{"formula": "Sb2Se3", "sg": "Pnma", "case": "under biaxial strain of -1.5% in the (100) plane", "xc": "PBE+D3(BJ)", "average volume per atom [Å³ per atom]": 26.0, "experimental value": "unstrained Sb2Se3 (Pnma): volume 27.09 Å³/atom (diffraction)"}
{"formula": "TiVO4", "sg": "Imm2", "xc": "hybrid DFT (HSE06)", "total magnetic moment per atom [μ_B/atom]": 0.17}
{"formula": "TaW", "sg": "R-3m", "xc": "DFT (PBE)", "average volume per atom [Å³ per atom]": 17.6}
{"formula": "KYF4", "sg": "R-3m", "xc": "SevenNet-0 (machine-learned potential)", "average volume per atom [Å³ per atom]": 16.5, "experimental value": "KYF4 (P32): volume 15.83 Å³/atom (293 K, diffraction)"}